First-principles data

Calculations on Sn2Ge2STe3 (R3m) with LAK (remark: doubtful: it includes the strain energy of another functional's geometry) yield a formation energy from the elements of -0.1 eV/atom.
With PET-OMAD-S (machine-learned potential), we obtain for Sc6Sn2SiTe3 (C2/m) a formation energy from the elements of -0.9 eV/atom.
With r²SCAN, we obtain for Mg<sub>4</sub>STe<sub>3</sub> (#8) (-1% biaxial strain parallel to (001)) (remark: without LO-TO splitting) a top zone-centre optical mode of 332 cm⁻¹.
Calculations on Mg<sub>4</sub>Si<sub>3</sub>GeN<sub>8</sub> (#1) with r²SCAN yield a crystallographic density D<sub>x</sub> of 3.495 g/cc, an average distance from each atom to its closest neighbor of 1.830 Å, a lattice parameter along the a axis of 5.029 Å, a b-axis lattice constant of 5.327 Å, a cell length c of 6.493 Å and an average distance from Si to its 4 nearest neighbors of 1.751 Å.
Calculations on Si<sub>5</sub>C<sub>4</sub>Ge (#119) with MS-B86bl yield a density of electronic states g(E) within roughly 0.2 eV on either side of the Fermi level of 0.137 states/eV per atom.
Calculations on orthorhombic Co2MnNiB2 (#42) (under +0.75% shear between [001] and [100]) with GGA-PBEsol yield a density of electronic states g(E) within roughly 0.2 eV on either side of the Fermi level of 0.998 states/eV per atom, an electron spin polarization in an energy window around E<sub>F</sub> of -40.28 %, a largest atomic spin magnetic moment of 2.304 μB, an E<sub>strain</sub> of 0.179 meV atom⁻¹ and a τ<sub>shear</sub> of 0.894 GPa.
Calculations on ErAu5 (F-43m) with MS1 yield a magnetic moment per atom of 0.5 μB/atom.
With MACE-MPA-0 (machine-learned potential), we obtain for intermetallic TiAg<sub>2</sub>Au (#139) a bulk modulus of 111 GPa.
With HSE, we obtain for intermetallic SrPtZn<sub>2</sub> (#166) (at the lattice parameters of SrPtAl<sub>2</sub>) a calculated band gap of 0.0 eV.
Calculations on Hf<sub>3</sub>S<sub>2</sub>Se<sub>2</sub>Te<sub>2</sub> (#156) with r2SCAN+rVV10+SOC yield a density of electronic states g(E) within roughly 0.2 eV on either side of the Fermi level of 0.176 states/eV per atom.
With GGA-PBEsol, we obtain for Li<sub>3</sub>PSe<sub>4</sub> (#121) a calculated band gap of 1.9 eV.
With GGA-PBEsol, we obtain for PtTe<sub>2</sub> (platinum telluride) (#164) (-1.6% biaxial strain parallel to (0001)) (remark: doubtful: it relaxed to a cell whose proportions differ from the given one's by over 8%) an average volume per atom of 24 Å3/atom. When unstrained PtTe2 (P-3m1) is measured, the volume is 24.43 Å³/atom (diffraction).
With r2SCAN+SOC, we obtain for Ga<sub>5</sub>PSb<sub>4</sub> (#160) an average volume per atom of 27 Å3/atom.
With optB88-vdW, we obtain for WSe<sub>2</sub> (tungsten selenide) (#186) a formation energy from the elements of -0.5 eV/atom. When WSe2 (P63/mmc) is measured, the formation enthalpy is -185.3 kJ/mol (298 K).
Calculations on BeBa<sub>3</sub>N<sub>2</sub>O (#123) with mBEEF yield an average volume per atom of 21 Å3/atom.
With GGA-PBEsol, we obtain for GaAlN<sub>2</sub> (gallium aluminum nitride) (#166) (+2.4% [11-20] uniaxial strain) (remark: without LO-TO splitting) a top zone-centre optical mode of 673 cm⁻¹.
Calculations on LiSnAs (lithium tin arsenide) (#166) with rev-vdW-DF2 (remark: without LO-TO splitting) yield a top zone-centre optical mode of 333 cm⁻¹.
With HSE, we obtain for In<sub>2</sub>Ga<sub>2</sub>AlP<sub>5</sub> (indium gallium aluminum phosphide) (#160) a calculated band gap of 1.8 eV.
Calculations on CsK3H4 (I4/mmm) (+1.6% biaxial strain in the (001) plane) with r²SCAN yield a lowest zone-center optical phonon frequency (negative if imaginary) of 55.79 cm⁻¹, a mean high-frequency relative permittivity of 2.649, a mean long-wavelength refractive index of 1.628 and a linear birefringence (e-ray index minus o-ray index) of -0.009.
Calculations on VFe2Ga (Fm-3m) with GGA-PBEsol yield a bulk modulus of 248 GPa.
Calculations on Ga<sub>3</sub>Tl<sub>2</sub>P<sub>3</sub>S<sub>3</sub> (#6) (at the lattice parameters of Tl<sub>2</sub>In<sub>3</sub>P<sub>3</sub>S<sub>3</sub>) with GGA-PBEsol yield a lowest zone-center optical phonon frequency (negative if imaginary) of 30.62 cm⁻¹.
With SevenNet-l3i5 (machine-learned potential), we obtain for Zn8Al (I4/mmm) an average volume per atom of 15 Å3/atom.
With optB88-vdW, we obtain for Au a density of electronic states g(E) within roughly 0.4 eV on either side of the Fermi level of 0.286 states/eV per atom.
Calculations on SnGe<sub>2</sub>C (#25) with HSE yield a density of electronic states g(E) within roughly 0.4 eV on either side of the Fermi level of 0.205 states/eV per atom.